Crystal  Space group  Case  measured  Theory  Remark  Result
Ti4Ru  R-3m  (10-10) surface, 6.4 Å film  -  DFT-HSE06  -  density of states within about 0.2 eV of the Fermi level 0.751 states/eV per atom
ScPd2Ga  Fm-3m  (110) surface, 20.0 Å film  -  DFT-HSE06  -  density of states within about 0.2 eV of the Fermi level 0.406 states/eV per atom
hexagonal Sc3Ru2NiSn3  P-62m  (10-10) surface plane, 6.4 Å thin film  -  DFT-r2SCAN  -  density of states within about 0.2 eV of the Fermi level 0.915 states/eV per atom
orthorhombic La3Pd3Ge  Imm2  -  -  DFT-r2SCAN  -  density of states within about 0.2 eV of the Fermi level 0.546 states/eV per atom
hexagonal Ca2YGa6  P6/mmm  (10-10) surface plane, 12.7 Å thin film  -  HSE12s  doubtful  density of states within about 0.2 eV of the Fermi level 0.389 states/eV per atom
trigonal U2AsN2  P-3m1  -  ordered moment 1.6 μB (for U, at 4 K, by neutron diffraction)  DFT-PBEsol  -  density of states within about 0.2 eV of the Fermi level 1.698 states/eV per atom; spin polarisation near the Fermi level 62.19 %; largest spin moment on one atom 1.038 μB
cementite-type Cr3C  -  (010) surface plane, 6.6 Å thin film  -  DFT-r2SCAN  doubtful  density of states within about 0.2 eV of the Fermi level 0.707 states/eV per atom; spin polarisation near the Fermi level 33.44 %; largest spin moment on one atom 3.312 μB
hexagonal Ba4Rh2AuZn  P-6m2  (11-20) surface plane, 6.8 Å thin film  -  DFT-HSE06  doubtful  density of states within about 0.2 eV of the Fermi level 0.483 states/eV per atom
orthorhombic La3Co  Pnma  (100) surface plane, 6.9 Å thin film  -  DFT-r2SCAN  -  density of states within about 0.2 eV of the Fermi level 1.007 states/eV per atom
tetragonal CaScSb  I4/mmm  (100) surface plane, 6.7 Å thin film  -  vdW-DF-cx  -  density of states within about 0.2 eV of the Fermi level 1.064 states/eV per atom
ZrTi2V2N5  I4/mmm  (110) surface, 6.4 Å film  -  r²SCAN+rVV10  -  density of states within about 0.2 eV of the Fermi level 0.313 states/eV per atom; largest spin moment on one atom 1.523 μB
ordered SrMg0.5Zn0.5  -  (110)-cut slab, thickness: approx. 8 Å  -  DFT-r2SCAN  doubtful  density of states within about 0.2 eV of the Fermi level 1.044 states/eV per atom